Simulation summary

We ran GW (G0W0@r²SCAN) on GaIn4P2As3 (space group Imm2, No. 44) and found that its calculated Eg is 0.80 eV.
When InGa5B2P8 (space group R3m) is calculated with HISS+SOC, the average volume per atom is 18.4 Å³/atom.
We ran DFT (r2SCAN) on Li2SiS3 (space group Cc, No. 9) and found that its calculated Eg is 3.70 eV.
We ran r²SCAN+SOC on Ti5Ir4Al (space group P4/mmm) and found that its E_f is -0.78 eV per atom.
We ran DFT (PBEsol) on InB4P5 (space group R3m) and found that its near-Fermi-level density of states (DOS, window half-width ≈ 0.2 eV) is 0.161 states/eV per atom.
We ran BEEF-vdW on Zr2PtPd (space group Amm2) and found that its near-Fermi-level density of states (DOS, window half-width ≈ 0.2 eV) is 0.613 states/eV per atom and its ⟨vF⟩ is 3.219 10⁵ m/s.
We ran DFT (PBEsol) on TaPd (space group P4/nmm) and found that its ab-plane ρ × λ is 9.697 10⁻¹⁶ Ω m² and its c-axis resistivity–mean free path product is 18.29 10⁻¹⁶ Ω m².
When PbZnSeTe (space group R3m, No. 160) (on the lattice of HgZnSeTe) is calculated with DFT (r2SCAN), the lowest zone-center optical phonon frequency (negative if imaginary) is -44.38 1/cm.
We ran DFT (r2SCAN) on MnPd2In (space group Fm-3m, No. 225) (-1.5% biaxial strain in the (001) plane) and found that its near-Fermi-level density of states (DOS, window half-width ≈ 0.2 eV) is 0.416 states/eV per atom, its ⟨vF⟩ is 8.383 10⁵ m/s, its spin polarisation of the electronic states near the Fermi level is -18.38 %, its largest atomic spin magnetic moment is 4.304 Bohr magnetons, its energy relative to the unstrained structure is 0.645 meV/atom and its average in-plane stress (tensile positive) is -0.636 GPa. Experiment gives unstrained MnPd2In (Fm-3m) an ordered moment of 4.3 μB (powder, for Mn, neutron diffraction).
When FrNa2AsS4 (space group I-42m, No. 121) is calculated with r²SCAN+D3(BJ) (remark: without LO-TO splitting), the highest-frequency Γ mode without LO–TO splitting is 407 1/cm.
We ran DFT (PBEsol) on Ag2ZnAsS4 (space group I-42m) (remark: without LO-TO splitting) and found that its highest-frequency Γ mode without LO–TO splitting is 295 1/cm.
When V2RuNiSn2 (space group I-42d) (on the lattice of Ta2RuNiSn2) is calculated with hybrid DFT (HSE06), the calculated Eg is 0.65 eV.
When MgZnGeO4 (space group Imma, No. 74) is calculated with DFT (PBEsol), the orientationally averaged effective hole mass (harmonic average) is 0.865 m0, the shear modulus (VRH average) is 80.65 GPa, the E_Hill is 207.8 GPa, the largest normal-mode wavenumber at the simulation cell's Brillouin-zone center is 686.3 1/cm, the νH is 0.288 and the longitudinal wave velocity of the polycrystalline aggregate is 7.224 km/s.
When Ba3Zn2O5 (space group Immm, No. 71) is calculated with DFT (r2SCAN), the average volume per atom is 16.8 Å³/atom.
When NaLiCdSiS2Se2 (space group P1) is calculated with DFT (PBEsol), the E_f is -0.84 eV per atom.
We ran MS1 on KF2 (space group I4/mmm) and found that its near-Fermi-level density of states (DOS, window half-width ≈ 0.2 eV) is 1.597 states/eV per atom and its ⟨vF⟩ is 0.652 10⁵ m/s.